Simulation summary

Ta₂W₂O₁₁ [R3̄m], Na interstitial by a hydrogen-like model (on r2SCAN+rVV10's band mass) (remark: a hydrogen-like estimate) => donor CTL below the CB minimum 0.02 eV, deepest defect level measured from the nearest band edge 0.02 eV
Sc6Mg2O [P-3m1] by the RPA on formation and cohesion (on r2SCAN's orbitals) => formation energy E_f at the RPA level -0.66 eV atom⁻¹, RPA atomization energy per atom 3.86 eV atom⁻¹
Ti₃Ta₂MoB₄ [Amm2] by RPBE (remark: −2.89 eV and −2.50 eV on other faces) => DFT-RPBE adsorption energy E_ads of O -3.051 eV
La31Ti [Pm-3m], no spin by r2SCAN => calculated energy band gap 0.00 eV
Ag₂Zn₃ [C2/m] by r2SCAN => crystallographic density Dx 8.99 g/cc, energy above the convex hull of competing phases 27 meV per atom, crystal binding energy relative to isolated atoms 2.05 eV atom⁻¹, N(EF) 0.21 per eV per atom
Zn₁₇W₁₈MoN₃₆ [P3̄m1] by r2SCAN => formation energy -0.39 eV atom⁻¹
Sm₂Sn₂O₇ (samarium stannate) [Fd3̄m], (111) surface by r2SCAN => surface energy per unit area 1.42 J m-2
LaTiO₂N (lanthanum titanium oxynitride) [I2₁2₁2₁] by HSE06 with spin-orbit coupling where it matters, at 300 K => n-type DOS effective mass md* at the HSE06 level 1.10 m₀
Mn₃Fe₃Ge₂ [P6̄m2] by r2SCAN => atomic volume 13.0 Å³ per atom
Dy₅Ge₃C [P6₃/mcm], (101̄1) surface by r2SCAN => surface energy per unit area 1.18 J m-2
SbXe8I7F56 [I4], (103) surface by r2SCAN+rVV10 => surface energy per unit area 0.15 J m-2
PbTeO₃ (lead tellurite) [P2₁/m] by r2SCAN+rVV10 => atomic volume 16.8 Å³ per atom; vs observed: PbTeO3 (C2/c): volume = 17.79 Å³/atom (diffraction)
KCdSb [P6₃/mmc] by r2SCAN+rVV10 => atomic volume 33.4 Å³ per atom
Bi2O2(SO3) [P1], no spin by HSE06 => atomic volume 14.4 Å³ per atom
Nb₃Pd [Cmmm] by r2SCAN => atomic volume 17.1 Å³ per atom
ThGe₂ (thorium digermanide) [Cmcm], (021) surface by r2SCAN => surface energy per unit area 0.86 J m-2